Computed values

At the LDA level, SrPd2Sn2 intermetallic (No. 12) shows a density of states within about 0.2 eV of the Fermi level of 0.462 states/eV per atom.

According to r2SCAN, Na2SnTeO6 (R3) (+1% uniaxial strain along [0001]) (remark: without LO-TO splitting) has a highest zone-center phonon frequency of 676 cm-1.

At the PBEsol level, TiCoNiAl3 intermetallic (No. 139) shows a bulk modulus of 152 GPa.

According to r2SCAN, cubic OsBaO3 (under 4 GPa pressure) has a lowest optical phonon at the zone centre (negative if imaginary) of 133.3 cm⁻¹.

According to PBEsol, SrAuAs (P63/mmc) has a formation energy of -0.93 eV/atom.

At the rVV10 level, ordered SnS1.5Te0.5 (No. 164) shows a volume of 26.2 Å³/atom.

At the PET-OMat-S (machine-learned potential) level, PbSi4C (No. 44) (-3.6% uniaxial deformation along [010], cell otherwise fixed) shows a lowest optical phonon at the zone centre (negative if imaginary) of 73.27 cm⁻¹.

At the r2SCAN level, Cs2PtF4Cl2 (I4/mmm) (+2% uniaxial strain along [001]) shows a lattice constant a of 7.038 Å, a lattice constant c of 8.475 Å, a density of 4.809 g/cm³, a mean distance to the nearest neighbour of 2.338 Å, a shortest distance from Cl to its first shell of neighbours of 2.317 Å and a longest distance from Cl to its first shell of neighbours of 2.317 Å.

At the r2SCAN level, MgIr2Ga intermetallic (No. 123) (+0.75% (100) biaxial strain) (remark: without LO-TO splitting) shows a highest zone-center phonon frequency of 356 cm-1.

At the mTASK level, ZnHgWO4 (Cc) (remark: doubtful) shows a hole mass (harmonic mean over directions) of 0.924 m_e.

At the PBEsol level, ordered Ti0.75Hf0.25Al2 (No. 156) shows a bulk modulus of 119 GPa.

At the MACE-MPA-0 (machine-learned potential) level, CuK2F2Br2 (No. 12) (remark: without LO-TO splitting) shows a highest zone-center phonon frequency of 458 cm-1.

According to revTPSS, RbKZnO2 (rubidium potassium zinc oxide) (No. 107) (remark: doubtful: it includes the strain energy of another functional's geometry) has a formation energy of -1.23 eV/atom.

According to PBEsol, GaAl3S4Te2 (No. 8) has a bulk modulus of 28 GPa.

At the r²SCAN+rVV10 level, cobalt antimony sulfide (CoSbS) (No. 29) shows a volume of 16.4 Å³/atom. Experimentally, CoSbS (Pmn21) has a volume of 17.15 Å³/atom (diffraction).

At the r²SCANh level, RbLaIn2Cl6 (rubidium lanthanum indium chloride) (No. 146) shows a calculated smallest direct gap of 4.641 eV.